DFT results

With r2SCAN+rVV10, we obtain for indium-site zinc in indium aluminum antimonide (InAl<sub>2</sub>Sb<sub>3</sub>) (No. 9) (1 in 6) a computed max. energy gap near E<sub>F</sub> of 1.328 eV and a computed E<sub>LUMO</sub> − E<sub>HOMO</sub> of 0.000 eV. With HSE06+D3(BJ), we obtain for selenium-site chlorine (next to 3 Ti) in TiSn<sub>2</sub>S<sub>2</sub>Se<sub>4</sub> (No. 164) (1 in 16) (remark: doubtful: the moment doesn't fit the electron count, so bands are partly filled on this k-mesh) a computed max. energy gap near E<sub>F</sub> of 0.705 eV, a computed E<sub>LUMO</sub> − E<sub>HOMO</sub> of 0.000 eV, a net spin magnetization integrated over the cell of 0.500 μB and a largest local magnetic moment (spin contribution) of 0.167 μB. Calculations on titanium sulfide (TiS) (No. 109) with PBEsol0 (remark: doubtful) yield a computed max. energy gap near E<sub>F</sub> of 0.639 eV and a computed E<sub>LUMO</sub> − E<sub>HOMO</sub> of 0.639 eV. Calculations on mercury-site indium (4-fold site) in Hg<sub>2</sub>TeBr<sub>3</sub> (No. 14) (6.25% In) with GW (G₀W₀@r2SCAN) yield a computed max. energy gap near E<sub>F</sub> of 1.647 eV and a computed E<sub>LUMO</sub> − E<sub>HOMO</sub> of 1.068 eV. Measurements on undoped Hg2TeBr3 (P21/c) find a band gap of 2.03 eV (optical absorption edge). Calculations on Ge7S2Te5 (Cm) with LDA yield a computed max. energy gap near E<sub>F</sub> of 0.440 eV and a computed E<sub>LUMO</sub> − E<sub>HOMO</sub> of 0.440 eV. Calculations on a neutral missing zinc atom (site 2 of 4) in Zn<sub>7</sub>SSe<sub>6</sub> (No. 44) (28-atom cell) with DD-r2SCANH (remark: doubtful: the moment doesn't fit the electron count, so bands are partly filled on this k-mesh) yield a computed max. energy gap near E<sub>F</sub> of 1.897 eV, a computed E<sub>LUMO</sub> − E<sub>HOMO</sub> of 0.000 eV, a net spin magnetization integrated over the cell of 1 μB and a largest local magnetic moment (spin contribution) of 0.256 μB. Calculations on silicon-site selenium in Zn<sub>2</sub>SiO<sub>4</sub>-V (1 in 4) with DD-RSH-CAM yield a computed max. energy gap near E<sub>F</sub> of 5.217 eV and a computed E<sub>LUMO</sub> − E<sub>HOMO</sub> of 5.217 eV. When undoped Zn2SiO4 (willemite, R-3) is measured, the band gap is 5.4 eV. With DSH, we obtain for Rb substituting for Ba (12-fold site) in Ba3SrNb2O9 (P-3m1) (1 in 9) a computed max. energy gap near E<sub>F</sub> of 4.159 eV, a net spin magnetization integrated over the cell of 1 μB and a largest local magnetic moment (spin contribution) of 0.216 μB. With DD-r2SCANH, we obtain for tantalum-site ruthenium in tantalum vanadium oxide (TaVO<sub>5</sub>) (No. 62) (1 in 4) (remark: doubtful: the moment doesn't fit the electron count, so bands are partly filled on this k-mesh) a computed max. energy gap near E<sub>F</sub> of 0.863 eV, a computed E<sub>LUMO</sub> − E<sub>HOMO</sub> of 0.000 eV, a net spin magnetization integrated over the cell of 2 μB and a largest local magnetic moment (spin contribution) of 1.433 μB. Calculations on CsHSe (No. 160) with RS-DDH yield a computed max. energy gap near E<sub>F</sub> of 5.025 eV and a computed E<sub>LUMO</sub> − E<sub>HOMO</sub> of 5.025 eV. With rev-vdW-DF2, we obtain for the neutral oxygen interstitial in niobium gallium fluoride (NbGaF<sub>6</sub>) (No. 149) (24-atom cell) a computed max. energy gap near E<sub>F</sub> of 2.677 eV and a computed E<sub>LUMO</sub> − E<sub>HOMO</sub> of 2.677 eV. With HSE06, we obtain for tin-site rhodium in stannite Cu<sub>2</sub>ZnSnSe<sub>4</sub> (1 in 4) a computed max. energy gap near E<sub>F</sub> of 0.389 eV and a computed E<sub>LUMO</sub> − E<sub>HOMO</sub> of 0.000 eV. In the lab, undoped Cu2ZnSnSe4 (I-4) shows a band gap of 1.0 eV (direct). With r2SCAN+D3(BJ), we obtain for CdSnO2 (Pmm2) a computed max. energy gap near E<sub>F</sub> of 0.766 eV. Calculations on a neutral missing oxygen atom (site 4 of 4) in sodium molybdenum oxide (NaMoO<sub>2</sub>) (No. 2) (32-atom cell) with DD-r2SCANH yield a computed max. energy gap near E<sub>F</sub> of 1.061 eV and a computed E<sub>LUMO</sub> − E<sub>HOMO</sub> of 1.061 eV. With HSE06, we obtain for gallium phosphide (GaP) a computed max. energy gap near E<sub>F</sub> of 2.259 eV and a computed E<sub>LUMO</sub> − E<sub>HOMO</sub> of 2.259 eV. When it is measured, the band gap is 2.27 eV (zincblende, 300 K). With HSE06, we obtain for cobalt-site platinum in sodium yttrium cobalt oxide (NaYCo<sub>4</sub>O<sub>8</sub>) (No. 216) (1 in 8) a computed max. energy gap near E<sub>F</sub> of 3.476 eV and a computed E<sub>LUMO</sub> − E<sub>HOMO</sub> of 0.000 eV. With HSE06, we obtain for sulfur-site arsenic (site 1 of 4) in HgZn<sub>5</sub>S<sub>4</sub>Se<sub>2</sub> (No. 156) (1 in 16) (remark: doubtful: the run may have ended in a false, metastable or unconverged electronic or spin state) a computed max. energy gap near E<sub>F</sub> of 1.636 eV, a net spin magnetization integrated over the cell of 0.000 μB and a largest local magnetic moment (spin contribution) of 0.074 μB. Calculations on In3Al3P2As4 (C222) with r2SCAN+D3(BJ)-ATM yield a computed max. energy gap near E<sub>F</sub> of 1.683 eV and a computed E<sub>LUMO</sub> − E<sub>HOMO</sub> of 1.683 eV. With B3PW91, we obtain for gallium-site indium in AgGaGeSe<sub>4</sub> (No. 82) (1 in 5) a computed max. energy gap near E<sub>F</sub> of 2.430 eV and a computed E<sub>LUMO</sub> − E<sub>HOMO</sub> of 2.430 eV. As measured, undoped AgGaGeSe4 (tetragonal) has a band gap of 2.27 eV. Calculations on a neutral missing arsenic atom (site 1 of 5) in ordered GaP<sub>0.375</sub>As<sub>0.625</sub> (No. 160) (48-atom cell) with HSE06 yield a computed max. energy gap near E<sub>F</sub> of 0.340 eV and a computed E<sub>LUMO</sub> − E<sub>HOMO</sub> of 0.000 eV. With GW (G₀W₀@r2SCAN), we obtain for In substituting for Al (next to 2 As and 2 P) in Ga2AlP2As (Pmm2) (1 in 4) a computed max. energy gap near E<sub>F</sub> of 1.921 eV and a computed E<sub>LUMO</sub> − E<sub>HOMO</sub> of 1.921 eV. Calculations on Ba3SrTa2O9 (P-3m1) with HSE06 yield a computed max. energy gap near E<sub>F</sub> of 4.968 eV and a computed E<sub>LUMO</sub> − E<sub>HOMO</sub> of 4.968 eV. With DD-r2SCANH, we obtain for silver niobium oxide (AgNb<sub>3</sub>O<sub>8</sub>) (No. 8) a computed max. energy gap near E<sub>F</sub> of 3.744 eV and a computed E<sub>LUMO</sub> − E<sub>HOMO</sub> of 3.744 eV. Calculations on a neutral missing magnesium atom (site 2 of 2) in Mg<sub>3</sub>GeSi<sub>4</sub>N<sub>8</sub> (No. 5) (32-atom cell) with PBEsol yield a computed max. energy gap near E<sub>F</sub> of 0.723 eV and a computed E<sub>LUMO</sub> − E<sub>HOMO</sub> of 0.723 eV.